Simulation summary

| Crystal | Symmetry | lab value | Functional | Result |
|---|---|---|---|---|
| fcc Sr | - | a = 6.085 Å (α, fcc) | HSE06 | length of lattice vector a 6.112 Å |
| Rh2Si | Pnma | a = 5.41, b = 3.93, c = 7.38 Å (X-ray diffraction, on the paper's own axes) | vdW-DF2 | length of lattice vector a 5.870 Å; cell length b 4.039 Å; lattice constant c 7.429 Å |